Simulation summary

[rVV10] Zr2SSe2Te [Cm], -1.5% uniaxial strain along [010], other dimensions held: density of states within about 0.2 eV of the Fermi level = 0.131 states/eV per atom, energy relative to the unstrained cell = 1.813 meV/atom, uniaxial stress, positive in tension = -1.366 GPa
[LDA+U] NaBiTi2O6 [P4mm] (remark: doubtful: it relaxed to a cell whose proportions differ from the given one's by over 8%): lowest optical phonon at the zone centre (negative if imaginary) = 52.59 cm⁻¹, mean electronic relative permittivity = 5.802, long-wavelength refractive index (mean over directions) = 2.409, birefringence (extraordinary less ordinary index) = -0.031; vs expt.: Na0.5Bi0.5TiO3 (alloy, R3c): refractive index = 2.346 (film, at 2066 nm, ellipsometry)
[PET-OMat-S (machine-learned potential)] CsKLiP [R3m]: bulk modulus = 7 GPa
[DFT-HSE06] ZrGeO4 [Cmmm], at 6 GPa: calculated band gap = 3.24 eV
[DFT-HSE06] gold tin antimonide Au2SnSb [R-3m] (remark: without LO-TO splitting): highest zone-center phonon = 115 cm⁻¹
[rVV10] magnesium vanadium iodide Mg2VI6 [P-31m]: formation energy = -1.20 eV per atom
[DFT-r2SCAN] In-Cu-Sn compound InCu4Sn [F-43m]: electron-phonon coupling constant λ = 0.305, electrons' mean free path at 300 K = 15.50 nm
[DFT (LDA)] CdMgSeTe [Cc]: electron effective mass = 0.11 electron masses
[DFT-HSE06] Ta-Pt compound Ta4Pt [C2/m]: formation energy = -0.26 eV per atom
[DFT-r2SCAN] ordered InP0.4As0.6 [C2]: lowest optical phonon at the zone centre (negative if imaginary) = 65.32 cm⁻¹
[PBEsol+SOC] CuAt [F-43m] (remark: without LO-TO splitting): highest zone-center phonon = 127 cm⁻¹
[rVV10] zirconium telluride ZrTe2 [R-3m]: lowest optical phonon at the zone centre (negative if imaginary) = 94.28 cm⁻¹
[DFT-PBEsol] magnesium niobium sulfide MgNb2S6 [C2/m]: volume = 25.0 Å³ per atom
[DFT-HSE06] CsHS [P21/m]: lowest optical phonon at the zone centre (negative if imaginary) = 26.32 cm⁻¹
[PET-MAD-S 1.6 (machine-learned potential)] Zr2CAs [R3m]: shear modulus (Hill average) = 99.42 GPa, Young's modulus (Hill average) = 244.1 GPa, elastic constant C11 = 256.4 GPa, elastic constant C12 = 68.43 GPa, elastic constant C13 = 103.4 GPa, elastic constant C33 = 290.3 GPa
[vdW-DF3-opt1] V-Mo compound V5Mo2 [I4/mmm]: calculated band gap = 0.00 eV
[DFT-PBEsol] Mn-Ni compound MnNi5 [Cmmm]: bulk modulus = 209 GPa
[BLYP] lithium platinum oxide Li2PtO3 [C2/m] (remark: doubtful): hole mass (harmonic mean over directions) = 4.179 m_e
[DFT-PBEsol] Li2Be2PBi [P4mm]: formation energy = -0.26 eV per atom
[optB86b-vdW] B6As3PSb2 [P1]: electron effective mass = 0.30 electron masses
[HISS] Ti4ZnInO2 [P-6m2], -1.2% biaxial strain in the (10-10) plane: calculated band gap = 0.00 eV
[rMS-RPBEl] L10 CuPd: formation energy = -0.11 eV per atom; vs expt.: CuPd (Pm-3m): formation enthalpy = -25.3 kJ/mol
[DFT-PBEsol] Sr2SbSnBi [P21/m]: bulk modulus = 29 GPa
[DFT-PBEsol] In4GeS3 [I4/mmm], +2% uniaxial strain along [100], other dimensions held (remark: without LO-TO splitting): highest zone-center phonon = 209 cm⁻¹
[PET-MAD-S 1.6 (machine-learned potential)] GaIn3TeS3 [Pm]: lowest optical phonon at the zone centre (negative if imaginary) = 40.42 cm⁻¹
[vdW-DF] ordered Mg0.5Cd0.5S [I-42d]: volume = 25.8 Å³ per atom
[PET-OMat-S (machine-learned potential)] Fe-Ru compound Fe5Ru [Cmmm]: bulk modulus = 150 GPa
[vdW-DF2] La-Mg-Ga compound La4Mg3Ga [R-3m]: volume = 31.6 Å³ per atom
[DFT-PBEsol] copper aluminum bismuth oxide Cu2AlBiO6 [R3] (remark: without LO-TO splitting): highest zone-center phonon = 560 cm⁻¹
[vdW-DF3-opt2] Nb-Co-Pd compound NbCoPd [Imm2]: volume = 14.4 Å³ per atom
[DFT-PBEsol] Cr2HfSiC4 [P3m1]: volume = 11.3 Å³ per atom
[DFT-HSE06] WRu2Ni [P4/mmm]: elastic Debye temperature = 496.5 K